DFT results

Al2GeO5 in Pnma, #62 by DFT (PBEsol) => density 3.894 g/cc, mean NN distance 1.757 angstrom, unit-cell edge length a 7.807 angstrom, b-axis lattice constant 5.907 angstrom, cell length c 7.641 angstrom, average Ge-site bond length (4 nearest neighbors) 1.753 angstrom
zinc-blende NbN by DFT (PBEsol) => volume per atom 13.1 Å³/atom; vs measured: NbN (Fm-3m): volume 10.47 Å³/atom (diffraction)